At the r²SCAN level, MoCoSi in Pnma shows a mean atomic volume of 12.4 Å^3/atom. At the r²SCAN level, Y5Ag2Bi in I4/mcm shows a mean atomic volume of 27.5 Å^3/atom. According to r²SCAN+U, clinopyroxene SrCoGe2O6 has a shear modulus G of 51 GPa and a modulus of elasticity of 133 GPa. At the r²SCAN level, the (100) surface of La3Cu2In3 in C2/m shows a surface energy σ of 0.73 J m⁻². According to r²SCAN, orthorhombic In5Se5Br in Pmn21 has a crystal density of 5.75 g/cm³, an energy relative to competing phases of 25 meV atom⁻¹ and a cohesive energy of 3.06 eV atom⁻¹. According to r²SCAN, A15 V3Co has a mean atomic volume of 12.3 Å^3/atom. According to r²SCAN, orthorhombic Cu2SiTe3 in Imm2 has a formation energy of -0.11 eV atom⁻¹. At the r²SCAN+rVV10 level, Ba2ZnS3 in Pnma shows a crystal density of 4.57 g/cm³, an energy relative to competing phases of -26 meV atom⁻¹ and a cohesive energy of 4.54 eV atom⁻¹. When it is measured, the density is 4.52 g/cm³ (orthorhombic, calculated from lattice parameters). At the r²SCAN+U level, CaLa4Mo2O12 in C2/m shows a formation energy of -3.17 eV atom⁻¹. At the HSE06, on the structure from r²SCAN+U, of the electrons alone, at long wavelengths level, forsterite (magnesium orthosilicate) shows a n_HSE06 of 1.639 and an optical birefringence from the HSE06 hybrid functional of 0.032. In the lab, it shows a refractive index of 1.65 (orthorhombic, at 589 nm) and a size of the birefringence of 0.035 (forsterite, at 589 nm). According to r²SCAN+U, rhombohedral chromium(III) oxide in R-3c has a calculated min. direct gap of 3.10 eV. In experiments on Cr2O3 (corundum, R-3c), the smallest direct gap is 3.2 eV (film, 300 K, UV-Vis-IR absorption). According to r²SCAN+rVV10, cubic Hf3ZnN in Pm-3m has a current spin polarisation (positive for majority spin) of 0.00 %, a root-mean-square Fermi speed ⟨v_F²⟩^(1/2) of 4.82 10⁵ m/s, a minimum plasma frequency over all directions of 4.03 eV, a product of bulk resistivity and electron mean free path of 14.8 10⁻¹⁶ Ω m², a resistivity × electron MFP, best axis of 14.8 10⁻¹⁶ Ω m² and a resistivity times electron mean free path along the axis where the product is largest of 14.8 10⁻¹⁶ Ω m².